crystal & space group & system & functional & remark & result & experiment \\
\hline
Au (gold) & I4/mmm, no. 139 & - & revPBE & doubtful: it relaxed to a cell whose proportions differ from the given one's by over 8% & density of states within about 0.2 eV of the Fermi level 0.287 states/eV per atom; mean Fermi velocity 13.92 10⁵ m/s; elastic constant C11 121.4 GPa; elastic constant C12 127.5 GPa; elastic constant C13 124.7 GPa; elastic constant C33 134.0 GPa & - \\
Li$_{2}$InCl$_{5}$ & I4/m, no. 87 & - & DFT-LDA & - & electron effective mass 0.87 m_e & - \\
BaZnO2 & P3121 & -0.75% biaxial strain in the (0001) plane & DFT (PBE) & - & lattice constant a 5.925 Å; lattice constant c 6.880 Å; density 5.590 g/cm³; mean distance to the nearest neighbour 2.127 Å; shortest distance from Zn to its first shell of neighbours 1.944 Å; longest distance from Zn to its first shell of neighbours 2.062 Å & unstrained BaZnO2 (P3121): a = 5.886, c = 6.734 Å (diffraction) \\
alpha-manganese monoarsenide & P6$_{3}$/mmc, no. 194 & - & DFT (PBEsol) & - & density of states within about 0.2 eV of the Fermi level 0.713 states/eV per atom; mean Fermi velocity 3.542 10⁵ m/s; spin polarisation near the Fermi level -14.52 %; largest spin moment on one atom 2.448 μB & ordered moment 3.5 μB (NiAs type, powder, for Mn, 130 K, magnetic form factor extrapolated to zero scattering vector, neutron diffraction) \\
ordered CdS$_{0.5}$Se$_{0.5}$ & R$\bar{3}$m, no. 166 & - & DFT (PBEsol) & - & density 6.657 g/cm³; mean distance to the nearest neighbour 2.747 Å; lattice constant a 3.894 Å; lattice constant c 38.27 Å; mean distance from the Cd site to its 6 nearest neighbours 2.757 Å & - \\
SnGe3Se4 & Pm & +2% uniaxial strain along [100] & rev-vdW-DF2 & - & lattice constant b 3.926 Å; lattice constant c 11.14 Å; density 5.475 g/cm³; longest distance from Sn to its first shell of neighbours 2.808 Å; mean transverse strain -0.586 % & - \\
ordered In$_{0.5}$Ga$_{0.5}$N & Cm, no. 8 & [100], [010] shear strain component = +5.4% & GLLB-SC & - & computed band gap 1.12 eV & In0.5Ga0.5N (alloy, wurtzite, P63mc): band gap 1.75 eV (film, 295 K, optical absorption) \\
NaTl-type lithium aluminide & - & - & DFT-LDA & - & density of states within about 0.2 eV of the Fermi level 0.171 states/eV per atom; mean Fermi velocity 5.271 10⁵ m/s & - \\
Ni2ZrTiO6 & R3 & - & DFT (r2SCAN) & - & computed band gap 2.34 eV & - \\
ordered WS$_{1.5}$Se$_{0.5}$ & P$\bar{3}$m1, no. 164 & - & optB86b-vdW & doubtful: it includes the strain energy of another functional's geometry & formation energy -0.87 eV/atom & - \\
half-Heusler YNiBi & - & - & r²SCAN+rVV10 & - & computed band gap 0.30 eV & - \\
pyrite-type OsS2 & Pa-3 & - & DFT (PBE) & - & volume 15.1 Å³/atom & volume 14.79 Å³/atom (diffraction) \\